Computed values

According to DFT-r2SCAN, the (010) surface of Cu2CdGeTe2S2 (Pmn21) has a surface energy γ of 0.16 J/m2. At the G₀W₀@r2SCAN level, Hf5Ge3 (I4/mcm) shows a hot-electron lifetime at 2 eV (G0W0) of 6.0 fs, a G0W0 electron inelastic scattering length at 2 eV of 2.1 nm, a G0W0 electron inelastic scattering length at 5 eV of 0.5 nm, a quasihole lifetime at 2 eV from one-shot GW of 5.3 fs and a G0W0 hole inelastic mean free path at 2 eV of 1.03 nm. According to Boltzmann equation in r2SCAN+U, Sr₂NiMoO₆ (strontium nickel molybdate) (I4/m, tetragonal) has a relative contribution of phonon coherences to the lattice thermal conductivity at 300 K (BTE, r2SCAN+U) of 16.54 % and a mean relative phonon linewidth at 300 K (BTE, r2SCAN+U) of 3.50 %. As measured, Lu2MgS4 (Fd-3m) has a volume of 23.44 Å³/atom (diffraction). At the DFT-HSE06 level, Lu₂MgS₄ (Fd3̄m, cubic) shows a volume per atom of 23.6 A^3/atom. According to r2SCAN+rVV10, ordered Ba₀.₂₅Sr₀.₇₅O (Pm3̄m, cubic) has a volume per atom of 18.1 A^3/atom. At the DFT-r2SCAN level, Tb₃GaO₆ (Cmc2₁, orthorhombic) shows a modulus of rigidity of 68 GPa and an E of 178 GPa. According to DFT-r2SCAN, Lu₄Hf₃O₁₂ (P1̄, triclinic) has a calculated band gap of 5.04 eV. At the DFT-PBEsol level, Y₂CH (R3̄m, rhombohedral) shows a calculated band gap of 0.00 eV. According to DFT-r2SCAN, the (111) surface of Sr₂ZnAl₇ (P4̄m2, tetragonal) has a surface energy γ of 0.94 J/m2. According to DFT-HSE06, 3R-copper gallium oxide has a lattice contribution to the a-axis thermal conductivity at 300 K (HSE06 + BTE) of 24.32 W/m·K, a phononic thermal conductivity κph parallel to the crystallographic b axis at 300 K from the BTE at the HSE06 level of 24.32 W/m·K, a c-axis κl at T = 300 K obtained by solving the BTE at the HSE06 level of 44.77 W/m·K, a Λ at κ_cum/κL = 0.5 (HSE06 phonon BTE, 300 K) of 145.7 nm, an average lattice thermal conductivity without isotope scattering at 300 K from the Boltzmann transport equation using HSE06 of 31.69 W/m·K and a relative weight of the four-phonon channel in the scattering of phonons that carry heat, from HSE06-based Boltzmann transport at 300 K of 8.6 %. According to DFT-r2SCAN, CuRuO₄ (Cmmm, orthorhombic) has a smallest principal plasma frequency ħω_p of 1.90 eV, a ratio of the second-largest to the largest principal plasma energy of 0.74, a planar-surface αs of 47 %, a light transmittance τv of a layer of thickness 10 nm under daylight illumination of 33 %, a Q_LSP (−ε′/ε″) at 633 nm of 0.00 and a reflectivity R(λ = 633 nm) of 47 %. At the perturbation theory (r2SCAN) level, α-potassium nitrate (temperature: 300, bands: hse06, carriers: holes, doping: 19) shows an ε_inf specified in the AMSET settings of 2.1. According to DFT-r2SCAN, Rb₂DyP₅O₁₅ (Cc, monoclinic) has a heat of formation of -2.61 eV atom⁻¹. According to DFT-r2SCAN, KV₃O₇ (C2/m, monoclinic) (remark: the magnetic order is undecided) has a largest atomic magnetic moment of 0.65 Bohr magnetons, a saturation magnetic polarisation Js of 0.16 T and an energy by which FM order is favored over the best competing order of 0.0 meV per magnetic atom. According to r2SCAN+rVV10, Y₂AlTe (Cmcm, orthorhombic) has a modulus of rigidity of 41 GPa and an E of 101 GPa. At the DFT-HSE06 level, KYW₂O₈ (potassium yttrium tungstate) (C2/m, monoclinic) shows a heat of formation of -2.57 eV atom⁻¹. At the phonons alone in r2SCAN, at 300 K level, Na₃Ba₂Cu₂ (Cmmm, orthorhombic) shows a conduction-electron mean free path at 300 K calculated with r2SCAN plus any correction for spin-orbit interaction of 7.7 nm and an intrinsic (phonon-limited) resistivity ρe-ph at T = 300 K (r²SCAN plus SOC correction, if any) of 44.21 μΩ-cm. At the DFT-r2SCAN level, TbZnSbO (P4/nmm, tetragonal) shows a compression modulus of 75 GPa. According to DFT-r2SCAN, LiSc3Ru2 (P-3m1) has a heat of formation of -0.42 eV atom⁻¹. At the DFT-PBEsol level, Pd₅InAs (P4/mmm, tetragonal) shows an electrical resistivity of a square nanowire 8 nm wide at 300 K of 37.8 μΩ-cm. As measured, CrN2 (P63/mmc) has a bulk modulus of 286 GPa (in situ high-pressure X-ray diffraction). According to DFT-r2SCAN, CrN₂ (chromium dinitride) (P6₃/mmc, hexagonal) has a compression modulus of 345 GPa. At the DFT-HSE06 level, CaBe₂P₂ (P3̄m1, trigonal) shows a lattice thermal conductivity along the most conductive direction at 300 K from the Boltzmann transport equation with HSE06 of 27.84 W/m·K. According to r2SCAN+rVV10, YGaTe₂ (R3̄m, rhombohedral) has a compression modulus of 35 GPa. At the DFT-r2SCAN level, LiSiON (Pca21) shows a calculated band gap of 6.16 eV.